First-principles data

Calculations on ScCu₂GaO₄ (space group P3̄m1, No. 164) (-1.6% uniaxial strain along [0001]) with GGA-PBEsol yield an energy relative to the unstrained cell of 3.473 meV/atom and a uniaxial stress, positive in tension of -5.766 GPa.
Calculations on NaCl (+1.5% uniaxial strain along [111]) with PBE+D3 yield a lowest optical phonon at the zone centre (negative if imaginary) of 146.8 cm⁻¹, a mean electronic relative permittivity of 2.496, a long-wavelength refractive index (mean over directions) of 1.580 and a birefringence (extraordinary less ordinary index) of 0.003. In experiments on unstrained NaCl (Fm-3m), the electronic permittivity is 2.32 and the refractive index is 1.53 (visible light).
With GGA-PBEsol, we obtain for rock-salt TlCl (space group Fm-3m) a volume of 32 Å³/atom. Experimentally, TlCl (Pm-3m) has a volume of 29.68 Å³/atom (diffraction).
Calculations on GaAl₂P₃ (space group P3m1, No. 156) (-0.8% biaxial strain in the (0001) plane) with PBE0@PBE yield a computed smallest direct gap of 3.881 eV.
Calculations on HfNbSi₄ (space group F222, No. 22) with GGA-PBE yield a volume of 15 Å³/atom.
Calculations on PbHfO₃ (space group Amm2, No. 38) with MACE-MPA-0 (machine-learned potential) yield a volume of 15 Å³/atom. Experiment gives PbHfO3 (Pbam) a volume of 14.10 Å³/atom (100 K, diffraction).
With PBEsol+U, we obtain for TiSiO₄ (space group Cmmm, No. 65) a volume of 9 Å³/atom.
With GGA-PBE, we obtain for TiSiC₂ (space group Cm, No. 8) (+1.6% biaxial strain in the (001) plane) a longest distance from C to its first shell of neighbours of 2.109 Å and a strain normal to the (001) plane of -1.181 %.